When zincblende AlP in F4̄3m, No. 216 (-0.75% [001] uniaxial strain) is calculated with DFT (LDA), the density is 2.393 g/cm³, the mean distance to the closest neighbouring atom is 2.355 Å, the minimum first-shell distance around Al is 2.355 Å, the distance from Al to its farthest first-shell neighbor is 2.355 Å and the ⟨ε_⊥⟩ is 0.259 %. Experiment gives unstrained AlP (cubic, F-43m) a density of 2.4 g/cm³ (300 K).
We ran LAK on CuVSSe in Pmm2 (+1% biaxial strain in the (001) plane) and found that its D(E) averaged from about 0.2 eV below to about 0.2 eV above E_F is 0.172 states/eV per atom, its mean Fermi velocity ⟨v_F⟩ is 2.972 10⁵ m/s, its degree of spin polarisation around E_F is 100 % and its maximum spin magnetic moment on a single atom is 2.001 μB.
We ran DFT-PBE on GeSi₂C₃ in Imm2, No. 44 and found that its V/N is 11.3 A^3/atom.
When Cu₂InGaO₄ in P3̄m1, No. 164 (+0.5% [0001] uniaxial strain) is calculated with DFT-PBEsol, the V/N is 12.3 A^3/atom.
We ran DFT-PBE on KSbV₂O₈ in R3̄, No. 148 and found that its average electron effective mass is 2.99 m_e.
When CuAl₃ in I4/mmm, No. 139 is calculated with EAM (force field), the V/N is 15.6 A^3/atom.
We ran DFT-PBEsol on a sheet of TiSeTe and found that its mean distance to the closest neighbouring atom is 2.614 Å, its geometric thickness (center to center of the outermost atoms) is 3.389 Å, its unit cell dimension a is 3.542 Å and its ⟨d_NN⟩ (Ti site, 6-fold coordination) is 2.661 Å.
We ran DFT (LDA) on α-Sn (remark: doubtful) and found that its D(E) averaged from about 0.2 eV below to about 0.2 eV above E_F is 0.106 states/eV per atom.
When HfCoNiSi2 in I-4m2 is calculated with PET-OMat-S (machine-learned potential), the formation energy from the elements is -0.73 eV per atom.
We ran GLLB-SC on GeSi₅ in Imm2, No. 44 (remark: doubtful) and found that its average electron effective mass is 0.28 m_e.
We ran DFT (r2SCAN) on Ge₂SbInTe₅ in P3m1, No. 156 (P3m1-ordered, unlike-pair fraction 40%) (remark: doubtful: it includes the strain energy of another functional's geometry) and found that its energy per atom referenced to the P3m1-ordered phase with 20% unlike pairs is 2.857 meV/atom.
When YSc₂AlN₄ in C2/m, No. 12 is calculated with DFT-PBEsol, the density is 4.775 g/cm³, the mean distance to the closest neighbouring atom is 2.191 Å, the unit cell dimension a is 10.52 Å, the cell parameter along the b axis is 3.171 Å, the c lattice constant is 5.532 Å and the lattice angle β of the conventional cell is 99.44 °.
When Cs₂RbBiF₆ in Fm3̄m, No. 225 (-0.8% biaxial strain parallel to (001)) is calculated with DFT (r2SCAN), the V/N is 23.3 A^3/atom. When unstrained Cs2RbBiF6 (Fm-3m) is measured, the volume is 22.96 Å³/atom (diffraction).
We ran DFT-PBEsol on LaNi2Si in R-3m and found that its V/N is 16.9 A^3/atom. Experimentally, LaNi2Si (R-3m) has a volume of 17.63 Å³/atom (293 K, diffraction).
We ran PBE+D3(BJ) on Ge5S3Se7 in Cm (on the lattice of Sn5S3Se7) and found that its mean distance to the closest neighbouring atom is 2.572 Å and its ⟨d_NN⟩ (Ge site, 6-fold coordination) is 2.608 Å.
When Sr₃V₂IrO₉ in C2/c, No. 15 is calculated with DFT (r2SCAN), the maximum spin magnetic moment on a single atom is 0.790 μB.
When VNb₅N₆ in P6̄m2, No. 187 (+1% biaxial strain parallel to (112̄0)) is calculated with WC, the D(E) averaged from about 0.4 eV below to about 0.4 eV above E_F is 0.276 states/eV per atom.
When CsCdF₂I in Pmmm, No. 47 (+0.5% biaxial strain parallel to (001)) is calculated with DFT-PBE, the unit cell dimension a is 4.114 Å, the cell parameter along the b axis is 4.455 Å, the c lattice constant is 15.22 Å, the density is 4.883 g/cm³, the mean distance to the closest neighbouring atom is 2.667 Å and the minimum first-shell distance around F is 2.285 Å.
We ran DFT (LDA) on Fe3CoPtNi in P4mm and found that its degree of spin polarisation around E_F is -60.30 % and its maximum spin magnetic moment on a single atom is 2.671 μB.
When GeSi3O8 in P3 (+1.6% uniaxial strain along [0001]) is calculated with DFT (LDA), the average electron effective mass is 1.27 m_e.
When TiCoIrAl in Pmmm, No. 47 ((010)-plane biaxial strain: +2%, cell clamped out of plane) is calculated with DFT-PBE, the D(E) averaged from about 0.2 eV below to about 0.2 eV above E_F is 0.537 states/eV per atom, the mean Fermi velocity ⟨v_F⟩ is 3.666 10⁵ m/s and the average in-plane stress (σ_xx + σ_yy)/2 (tensile > 0) is 8.432 GPa.
When Ga2CO in P3m1 (-1.5% uniaxial strain along [11-20]) is calculated with PET-OMat-S (machine-learned potential), the E(ε) − E(0) is 1.855 meV/atom and the tension-positive uniaxial stress is -3.216 GPa.
When Pd5Hg in P3m1 (+1% biaxial strain in the (11-20) plane) is calculated with r2SCAN+rVV10 (remark: doubtful), the D(E) averaged from about 0.4 eV below to about 0.4 eV above E_F is 1.189 states/eV per atom.
When Sr₂TiNbO₆ in P4/mmm, No. 123 is calculated with DFT-PBEsol, the D(E) averaged from about 0.2 eV below to about 0.2 eV above E_F is 0.209 states/eV per atom.
When Ge₃SSeTe in P3m1, No. 156 (-0.75% biaxial strain parallel to (112̄0)) is calculated with HSE06@PBE (remark: doubtful: the k-points may have missed a band edge, or a crossing of bands), the theoretical E_gap is 0.67 eV.
When 3C-SiC in F-43m is calculated with DFT-PBEsol (remark: without LO-TO splitting), the highest optical phonon frequency at Γ is 786 1/cm. In experiments on it, the highest zone-centre phonon is 797.5 cm⁻¹ (3C (zinc blende), 292 K, FTIR reflectance).
We ran DFT-PBEsol on In₂GaAlO₆ in R3, No. 146 and found that its unit cell dimension a is 5.236 Å, its c lattice constant is 13.76 Å, its density is 6.440 g/cm³ and its mean distance to the closest neighbouring atom is 1.977 Å.
When alpha-LiAlO2 in R-3m (+1.2% biaxial strain in the (0001) plane) is calculated with DFT-PBEsol (remark: without LO-TO splitting), the highest optical phonon frequency at Γ is 699 1/cm.
When rutile MgF₂ (starting from the rutile prototype) is calculated with DFT (LDA), the static ε_r is 5.0. Experimentally, it has a static permittivity of 5 (bulk value).
When Mg₃ZnO₄ in Pm3̄m, No. 221 is calculated with DFT (LDA), the bulk modulus K is 181 GPa.
We ran DFT-PBE on a sheet of MnPS3 (-0.75% biaxial strain in its plane) and found that its net spin moment is 1.00 μB/atom.
When TiHfSi₂ in Pmmm, No. 47 is calculated with DFT (LDA) (remark: without LO-TO splitting), the highest optical phonon frequency at Γ is 366 1/cm.